First-principles data

compound & space group & system & method & computed minimum direct energy gap [eV] & experimental value \\
\hline
PbTe & Fm-3m & (110) surface, 4.5 Å film & PBE & 1.180 & bulk PbTe (rocksalt, Fm-3m): smallest direct gap 0.32 eV (300 K) \\
MgCdZnO$_{3}$ & P3m1 & - & HSE06@PBE & 2.547 & - \\
GaBN$_{2}$ & R3m & - & HSE06@PBE & 4.772 & - \\
zinc-blende CdO(110) slab & - & 7.2 Å film & PBEsol & 0.598 & bulk CdO (Fm-3m): smallest direct gap 2.2 eV \\
Li6SbAs & R-3m & (10-10) surface, 6.5 Å film & HSE06@PBE & 1.091 & - \\
Sb$_{2}$S$_{3}$ & Pnma & two-dimensional (2D) nanosheet, 2 layers & HSE06@PBE & 1.917 & bulk Sb2S3 (Pnma): smallest direct gap 1.72 eV (single crystal, direct, optical absorption) \\
Sb$_{2}$Se$_{3}$ & Pnma & two-dimensional (2D) nanosheet, 1 layer & RPBE+D3 & 0.945 & bulk Sb2Se3 (orthorhombic, Pnma): smallest direct gap 1.17 eV (298 K) \\
MgGeN$_{2}$(11$\bar{2}$0) slab & P3m1 & 4.8 Å film & HSE06@PBE & 2.027 & MgGeN2 (Pna21): band gap 4.28 eV (film, optical transmittance) \\
orthorhombic SnSe & Pnma & two-dimensional (2D) nanosheet, 2 layers & rev-vdW-DF2 & 0.955 & bulk SnSe (orthorhombic, Pnma): smallest direct gap 1.2 eV (300 K) \\
ScInSe3 & P3m1 & - & PBE+D3(BJ) & 1.001 & - \\
MgZn$_{2}$O$_{3}$(010) slab & Imm2 & 14.5 Å film & HSE06@PBE & 3.393 & MgZn2O3 (alloy, P63mc): band gap 3.99 eV (film, optical transmission) \\
Bi$_{2}$Sb$_{2}$Se$_{3}$Te$_{3}$ & Pm & two-dimensional (2D) nanosheet, 2 layers & HSE06@PBE & 0.668 & - \\